DFT results

* Cu₂GaO₄Sc in #164: DFT (r2SCAN) volume 11.8 Å³/atom
* O₄PaY in #141, +4.5% biaxial strain in the (001) plane, other dimensions held: DFT (r2SCAN) mean distance to the nearest neighbour 2.361 Å, shortest distance from Pa to its first shell of neighbours 2.345 Å, longest distance from Pa to its first shell of neighbours 2.345 Å
* Br₄CZn₄ in #139: PET-OMat-S (machine-learned potential) volume 18.9 Å³/atom
* B₂N₃Sc in #194: rev-vdW-DF2 density 2.663 g/cm³, mean distance to the nearest neighbour 1.719 Å, lattice constant a 2.975 Å, lattice constant c 17.67 Å, mean distance from the Sc site to its 3 nearest neighbours 1.718 Å
* SSe₃TiW in #156, -4.5% biaxial strain in the (0001) plane: PBE+D3(BJ) density of states within about 0.2 eV of the Fermi level 0.312 states/eV per atom, energy relative to the unstrained cell 50.45 meV/atom, mean in-plane stress, positive in tension -9.171 GPa
* GeO₄Si in #14: revTPSS (remark: doubtful: it includes the strain energy of another functional's geometry) energy relative to the Pmn21 order -8.112 meV/atom
* NiRuSi₄ in #166, at 2.5 GPa: DFT-PBEsol lattice constant a 3.840 Å, lattice constant c 19.31 Å, density 5.496 g/cm³, mean distance to the nearest neighbour 2.339 Å, shortest distance from Si to its first shell of neighbours 2.312 Å, longest distance from Si to its first shell of neighbours 2.864 Å
* Co₄MgO₈ in #160: DFT-PBEsol volume 9.9 Å³/atom
* Al₃GaIn₂N₆ in #157, -1.2% uniaxial strain along [0001]: DFT-PBE mean transverse strain 0.280 %
* Er₄FeGa₁₂ in #229: DFT-PBE volume 18.4 Å³/atom; vs measured: volume 17.88 Å³/atom (298 K, diffraction)
* Al₃Ga₄P₇ in #160, +1% biaxial strain in the (0001) plane: DFT-PBE energy relative to the unstrained cell 2.212 meV/atom, mean in-plane stress, positive in tension 1.808 GPa
* BaHfO₆SnSr in #131, -1.5% biaxial strain in the (001) plane: DFT-PBEsol strain normal to the (001) plane 0.830 %
* titanium(III) oxychloride, 2D sheet, -1.2% biaxial strain in its plane: DFT (LDA) density of states within about 0.2 eV of the Fermi level 0.454 states/eV per atom, energy relative to the unstrained cell 2.873 meV/atom, mean in-plane stress, positive in tension -1.898 N/m
* KBMo2O8 in P-3m1, at 1.5 GPa: DFT-PBEsol (remark: without LO-TO splitting) highest zone-center phonon frequency 1022 cm-1
* I₃NiRb in #194: PBEsol+U largest spin moment on one atom 1.529 μB
* AlO₆Sn₂Ta in #123: DFT (LDA) lowest optical phonon at the zone centre (negative if imaginary) -143.6 cm⁻¹
* SnGe2Te3 in P4/mmm, at 4 GPa: DFT-PBE calculated band gap 0.00 eV
* IInTe, 2D sheet, +0.75% uniaxial strain along a shortest lattice vector: HSE06@PBE ionization energy 6.72 eV
* Ge₃MoSi₅W₃ in #99: DFT-PBEsol formation energy -0.32 eV/atom
* HfO₆Pb₂Ti in #123: mBJ calculated smallest direct gap 2.307 eV
* SSe₃VW in #156, +3% biaxial strain in the (0001) plane: DFT-PBE calculated band gap 0.00 eV
* PbSe₂Sn in #166: MACE-MPA-0 (machine-learned potential) (remark: without LO-TO splitting) highest zone-center phonon frequency 135 cm-1
* Cu4NCl in P-43m: DFT-PBE mean electron effective mass 0.54 m_e
* N₂NbV in #156: vdW-DF-cx (remark: doubtful: the average over energy may be far from the value at the Fermi level itself, and can even change the other way) density of states within about 0.2 eV of the Fermi level 0.550 states/eV per atom